{"compound": "KCO2N5", "space_group": "P21/c", "method": "r²SCAN", "remark": "without LO-TO splitting", "highest optical phonon frequency at Γ [cm^-1]": 1558}
{"compound": "MgTi2VO6", "space_group": "#146", "method": "r2SCAN+U", "remark": "without LO-TO splitting", "highest optical phonon frequency at Γ [cm^-1]": 713}
{"compound": "GdMoN3", "space_group": "C2/c", "method": "r²SCAN", "remark": "without LO-TO splitting", "highest optical phonon frequency at Γ [cm^-1]": 985}
{"compound": "AlWO4", "space_group": "#65", "method": "r2SCAN+U", "remark": "without LO-TO splitting", "highest optical phonon frequency at Γ [cm^-1]": 876}
{"compound": "CrSbF10", "space_group": "#14", "method": "r2SCAN+U+rVV10", "remark": "without LO-TO splitting", "highest optical phonon frequency at Γ [cm^-1]": 839}
{"compound": "Cs3CdBr5", "space_group": "I4/mcm", "method": "r2SCAN+rVV10", "remark": "without LO-TO splitting", "highest optical phonon frequency at Γ [cm^-1]": 195}
{"compound": "SrVHTeO6", "space_group": "P21/c", "method": "r²SCAN", "remark": "without LO-TO splitting", "highest optical phonon frequency at Γ [cm^-1]": 3176}
{"compound": "CaNb3O8", "space_group": "#8", "method": "PBEsol+U", "remark": "without LO-TO splitting", "highest optical phonon frequency at Γ [cm^-1]": 909}
{"compound": "V(SeO3)2", "space_group": "P21/c", "method": "r2SCAN+U", "remark": "without LO-TO splitting", "highest optical phonon frequency at Γ [cm^-1]": 853}
{"compound": "Sr2SiSe2S2", "space_group": "#11", "method": "r2SCAN+rVV10", "remark": "without LO-TO splitting", "highest optical phonon frequency at Γ [cm^-1]": 525}
{"compound": "CuIn5S8 thiospinel", "method": "r²SCAN", "remark": "without LO-TO splitting", "highest optical phonon frequency at Γ [cm^-1]": 361, "experiment": "CuIn5S8 (thiospinel, F-43m): highest zone-centre phonon 360 cm⁻¹ (film, 300 K, Raman)"}
{"compound": "BaSrNi2O6", "space_group": "#187", "method": "r2SCAN+U", "remark": "has imaginary modes; without LO-TO splitting", "highest optical phonon frequency at Γ [cm^-1]": 664}
{"compound": "CdSbO2F", "space_group": "#11", "method": "r2SCAN+rVV10", "remark": "has imaginary modes; without LO-TO splitting", "highest optical phonon frequency at Γ [cm^-1]": 675}
{"compound": "Ca5Te4S", "space_group": "#71", "method": "r2SCAN+rVV10", "remark": "without LO-TO splitting", "highest optical phonon frequency at Γ [cm^-1]": 246}
{"compound": "Ba3SrSn2", "space_group": "#72", "method": "r²SCAN", "remark": "without LO-TO splitting", "highest optical phonon frequency at Γ [cm^-1]": 137}
{"compound": "double perovskite Cs2LiLuCl6", "method": "r2SCAN+rVV10", "remark": "without LO-TO splitting", "highest optical phonon frequency at Γ [cm^-1]": 293}
{"compound": "Sr3TeSe2", "space_group": "P-3m1", "method": "r2SCAN+rVV10", "remark": "without LO-TO splitting", "highest optical phonon frequency at Γ [cm^-1]": 180}
{"compound": "Bi6ZrO8(PO4)2", "space_group": "#5", "method": "r²SCAN", "remark": "without LO-TO splitting", "highest optical phonon frequency at Γ [cm^-1]": 1117}
{"compound": "Sr3Fe2MoO9", "space_group": "#12", "method": "r2SCAN+U", "remark": "without LO-TO splitting", "highest optical phonon frequency at Γ [cm^-1]": 824}
{"compound": "BaGeWO6", "space_group": "#163", "method": "r²SCAN", "remark": "has imaginary modes; without LO-TO splitting", "highest optical phonon frequency at Γ [cm^-1]": 807}
{"compound": "BaAgScTe3", "space_group": "Cmcm", "method": "r2SCAN+rVV10", "remark": "without LO-TO splitting", "highest optical phonon frequency at Γ [cm^-1]": 205}
{"compound": "gadolinium scandium oxide", "space_group": "#194", "method": "r²SCAN", "remark": "without LO-TO splitting", "highest optical phonon frequency at Γ [cm^-1]": 695, "experiment": "GdScO3 (Pnma): highest zone-centre phonon 669 cm⁻¹ (single crystal, polarized Raman scattering at room temperature)"}
{"compound": "SrGe2O5", "space_group": "P-1", "method": "r²SCAN", "remark": "without LO-TO splitting", "highest optical phonon frequency at Γ [cm^-1]": 850}
{"compound": "zinc aluminum telluride", "space_group": "#111", "method": "r2SCAN+rVV10", "remark": "without LO-TO splitting", "highest optical phonon frequency at Γ [cm^-1]": 358}
{"compound": "orthorhombic Sr2Si", "space_group": "Pnma", "method": "r²SCAN", "remark": "without LO-TO splitting", "highest optical phonon frequency at Γ [cm^-1]": 235}
{"compound": "magnesium wolframate", "space_group": "#15", "method": "r2SCAN+rVV10", "remark": "without LO-TO splitting", "highest optical phonon frequency at Γ [cm^-1]": 949, "experiment": "MgWO4 (wolframite, P2/c): highest zone-centre phonon 916.8 cm⁻¹ (single crystal, Raman scattering)"}
{"compound": "BaNpO4(OH)·H2O", "space_group": "#2", "method": "r²SCAN", "remark": "without LO-TO splitting", "highest optical phonon frequency at Γ [cm^-1]": 3609}
{"compound": "triclinic CuWO4", "space_group": "P-1", "method": "r²SCAN", "remark": "without LO-TO splitting", "highest optical phonon frequency at Γ [cm^-1]": 895, "experiment": "highest zone-centre phonon 905.9 cm⁻¹ (single crystal, Raman scattering)"}
{"compound": "Cs3Bi2", "space_group": "#15", "method": "r2SCAN+rVV10", "remark": "without LO-TO splitting", "highest optical phonon frequency at Γ [cm^-1]": 128}
{"compound": "BaAl4O7", "space_group": "#31", "method": "r²SCAN", "remark": "without LO-TO splitting", "highest optical phonon frequency at Γ [cm^-1]": 971}
{"compound": "Sn2(BF4)F3", "space_group": "#62", "method": "r2SCAN+rVV10", "remark": "without LO-TO splitting", "highest optical phonon frequency at Γ [cm^-1]": 1072}
{"compound": "PZT 20/80", "space_group": "#35", "method": "r²SCAN", "remark": "without LO-TO splitting", "highest optical phonon frequency at Γ [cm^-1]": 773}